Mg₂SnGeN₄ [Pmn2₁, #31], -1.5% [100] uniaxial strain by SCAN+rVV10 => volume 12.6 Å³/atom
gallium antimonate [P2/c, #13] by r2SCAN (remark: doubtful) => hole mass (harmonic mean over directions) 4.826 m_e
TeP₂O₆F₂ [P3̄, #147], biaxial ε∥ = +1%, (0001) plane by rVV10 => volume 14.7 Å³/atom
wurtzite H₄NF by MS1 => calculated band gap 6.43 eV
PtPdSi [F4̄3m, #216] by PBEsol => lowest optical phonon at the zone centre (negative if imaginary) 181.1 cm⁻¹
beta-silicon nitride [P6₃/m, #176], -2% [0001] uniaxial strain by PET-OMat-S (machine-learned potential) => mean lattice thermal conductivity at 300 K 155.8 W/(m K), lattice thermal conductivity across the c axis at 300 K 107.1 W/(m K), lattice thermal conductivity along the c axis at 300 K 253.3 W/(m K), mean lattice thermal conductivity at 300 K with a single isotope of each element 162.8 W/(m K) [expt.: unstrained Si3N4 (P63/m): thermal conductivity 30 W/(m K) (ceramic, hot-pressed, average of commercial grades), thermal conductivity 69 W/(m K) (in the basal plane, 300 K); unstrained Si3N4 (β, P63/m): thermal conductivity 180 W/(m K) (along c, individual grain in sintered ceramic, thermoreflectance microscopy)]
Hg₂SeS [C2/m, #12] by r2SCAN => volume 25.0 Å³/atom
BeCd₄SeTe₄ [R3m, #160] by PBEsol+D3(BJ) (remark: doubtful: it includes the strain energy of another functional's geometry) => formation energy -0.25 eV/atom
wurtzite MgS [P63mc] by PBEsol => volume 22.5 Å³/atom [expt.: MgS (Fm-3m): volume 17.61 Å³/atom (diffraction)]
Hf₃ZrN₃ [R3m, #160] by r2SCAN => volume 13.4 Å³/atom
Cu₂CdIn₂Se₃S₂ [Cm, #8] by r2SCAN (remark: doubtful: the gap is so narrow that the bands may be inverted) => electron effective mass 0.07 m_e
AlGaTe₃ [Cc, #9], biaxial ε∥ = -2%, (100) plane by PET-OMat-S (machine-learned potential) => lowest optical phonon at the zone centre (negative if imaginary) 34.84 cm⁻¹
TiRuGa [P-62m] by LDA => density of states within about 0.2 eV of the Fermi level 0.364 states/eV per atom
kesterite Cu₂ZnGeTe₄ by PET-OMAD-S (machine-learned potential) => mean lattice thermal conductivity at 300 K 8.240 W/(m K), lattice thermal conductivity across the c axis at 300 K 8.460 W/(m K), lattice thermal conductivity along the c axis at 300 K 7.800 W/(m K), mean lattice thermal conductivity at 300 K with a single isotope of each element 8.428 W/(m K) [expt.: thermal conductivity 3.8 W/(m K) (295 K, less the electrons' part, lattice part)]
MgScCu₂ [Fm3̄m, #225], biaxial ε∥ = +2%, (111) plane by r2SCAN => density of states within about 0.2 eV of the Fermi level 0.642 states/eV per atom, mean Fermi velocity 5.270 10⁵ m/s, energy relative to the unstrained cell 7.160 meV/atom, mean in-plane stress, positive in tension 3.407 GPa
Mn₃Si₄ [I4/mmm, #139] by r2SCAN (remark: without LO-TO splitting) => highest zone-center phonon 497 cm-1